1. rhombohedral Hf2VS3Se3 (R3, No. 146): TPSS electronic density of states near the Fermi level (within about 0.2 eV) 0.398 states/eV per atom, spin polarisation near the Fermi level 84.40 %, maximum local spin moment 1.254 μ_B
2. NaBaAgSnS4 (I-4): PBEsol+SOC (remark: doubtful: it includes the strain energy of another functional's geometry) ΔH_f -0.99 eV atom⁻¹
3. hexagonal HfCuSn (P6_3mc, No. 186), -1% uniaxial strain along [1-100]: MACE-MPA-0 (machine-learned potential) lowest ω_opt(Γ) (< 0 if imaginary) 98.39 cm^-1
4. orthorhombic ZnGe (Cmc2_1, No. 36): HSE (remark: doubtful: it includes the strain energy of another functional's geometry) ΔH_f 0.26 eV atom⁻¹
5. tetragonal MgAg2SnTe4 (I-4, No. 82), +1.2% uniaxial strain along [100]: HSE c lattice constant 12.70 Å, mass per unit volume 5.329 g/cm^3, ⟨d_NN⟩ 2.789 Å, d_min(Mg–first shell) 2.798 Å, largest Mg–ligand distance in the first coordination shell 2.799 Å, strain averaged over the two transverse directions -0.465 %
6. rhombohedral Sr2NH (R3m, No. 160): PET-MAD-S 1.6+D3(BJ) (machine-learned potential) mean atomic volume 19.5 A^3/atom
7. cubic Al3InN4 (P-43m, No. 215): PET-MAD-S 1.6 (machine-learned potential) E_mix (ref. AlN and InN, both F-43m) 54.01 meV atom⁻¹
8. InGa3Sb4 (R3m): PET-OMat-S (machine-learned potential) VRH shear modulus G 23.51 GPa, polycrystalline Young's modulus (Hill) 58.88 GPa, elastic stiffness c11 73.38 GPa, elastic stiffness c12 23.50 GPa, elastic stiffness c13 19.55 GPa, elastic stiffness c33 84.37 GPa
9. full-Heusler TiCo2Sn: r²SCAN mean atomic volume 13.9 A^3/atom; vs measured: volume 13.96 Å³/atom (diffraction)
10. monoclinic BaCaNi (P2_1/m, No. 11): PET-OMat-S (machine-learned potential) (remark: without LO-TO splitting) top zone-centre optical mode 179 cm^-1
11. Ga2Al2P3As (R3m): r²SCAN mean atomic volume 21.0 A^3/atom
12. MgZn2Se3 (Cmc21), on the lattice of MgZn2S3: r2SCAN+D3(BJ) calculated E_gap 3.15 eV
13. AgHg2GaSe3S (Cm): MS0 (remark: doubtful: it includes the strain energy of another functional's geometry) ΔH_f -0.33 eV atom⁻¹
14. tetragonal LaSnO (P4/nmm, No. 129): HSE mean atomic volume 23.3 A^3/atom
15. orthorhombic SrAl2O4 (Pnma, No. 62): r2SCAN+D3(BJ)-ATM mean atomic volume 10.1 A^3/atom; vs measured: SrAl2O4 (P21): volume 13.71 Å³/atom (diffraction)
16. rhombohedral CdBe3STe3 (R3m, No. 160): B1WC calculated E_gap 2.48 eV
17. orthorhombic MgSn2P2 (Cmc2_1, No. 36): r²SCAN hole eff. mass (directional harmonic avg.) 0.303 mₑ, VRH shear modulus G 20.08 GPa, polycrystalline Young's modulus (Hill) 49.45 GPa, Poisson's ratio from the Hill-averaged bulk and shear moduli 0.231, polycrystalline longitudinal elastic wave velocity v_l 3.662 km/s
18. orthorhombic ScGa2AlN4 (Pmm2, No. 25): r²SCAN (remark: doubtful) hole eff. mass (directional harmonic avg.) 1.365 mₑ
19. monoclinic Zr3Se2SH3Cl3 (Cm, No. 8): rVV10 (remark: doubtful) hole eff. mass (directional harmonic avg.) 0.772 mₑ
20. monoclinic PbSi2Ge (Cm, No. 8): GGA-PBEsol polycrystalline shear wave velocity 2.340 km/s, θ_D from elastic constants 265.5 K
21. tetragonal BaAg2Te2 (I4/mmm, No. 139): HSE calculated minimum direct band gap 1.547 eV
22. orthorhombic CsRb2KF4 (Imm2, No. 44): HSE ΔH_f -2.64 eV atom⁻¹
23. SrCu2O2 (I41/amd), +1% uniaxial strain along [001]: r2SCAN+D4 calculated E_gap 2.05 eV; vs measured: unstrained SrCu2O2 (tetragonal, I41/amd): band gap 3.3 eV (direct)
24. tetragonal Ca4BiS2I (I4/mmm, No. 139): DFT-LDA ΔH_f -1.73 eV atom⁻¹